DFT results

Task: estimate the PBE+D3(BJ) result for monoclinic ordered Sb2S1.5Se1.5 (space group #6) (+1.2% biaxial strain in the (001) plane).
Answer: volume 25.2 Å³/atom

Q: What does r²SCAN give for tetragonal BaCaNb2O6 (space group #123)?
A: The volume is 13.3 Å³/atom.

Q: What does r²SCAN give for wurtzite cadmium(II) telluride?
A: The volume is 35.1 Å³/atom.
In the lab, CdTe (F-43m) shows a volume of 34.01 Å³/atom (diffraction).

Q: What does rev-vdW-DF2 give for tetragonal ordered PbS0.5Se0.5 (space group #129)?
A: The volume is 27.9 Å³/atom.

Q: What does PBEsol give for tetragonal HfNbC2 (space group #123) (+4.5% biaxial strain in the (001) plane)?
A: The volume is 12.4 Å³/atom.

Q: What does PET-MAD-S 1.6+D3(BJ) (machine-learned potential) give for trigonal ordered Ge0.2Si0.8C (space group #156) (-0.5% biaxial strain in the (0001) plane)?
A: The volume is 10.5 Å³/atom.

Q: What does PBEsol give for orthorhombic Sn3SSe2 (space group #71)?
A: The volume is 25.5 Å³/atom.

Q: What does PET-OMat-S (machine-learned potential) give for monoclinic Pt3Ni3Ge2Si (space group #6) (-4.5% biaxial strain in the (001) plane)?
A: The volume is 13.4 Å³/atom.

Task: estimate the PBEsol result for KSc2CuO4 (space group C2/m).
Answer: volume 13.3 Å³/atom

Task: estimate the PBE result for monoclinic BaZrFe4P4 (space group #12) (+0.8% biaxial strain in the (100) plane).
Answer: volume 15.0 Å³/atom

Task: estimate the PW91 result for 2H-CuGaO2 (space group P63/mmc).
Answer: volume 11.4 Å³/atom
When CuGaO2 (R-3m) is measured, the volume is 11.32 Å³/atom (diffraction).

Task: estimate the GFN1-xTB (tight binding) result for trigonal titanium(IV) sulfide (space group #164) (+0.5% biaxial strain in the (0001) plane) (remark: doubtful: it relaxed to a cell whose proportions differ from the given one's by over 8%).
Answer: volume 17.4 Å³/atom
Experimentally, unstrained TiS2 (P-3m1) has a volume of 19.14 Å³/atom (diffraction).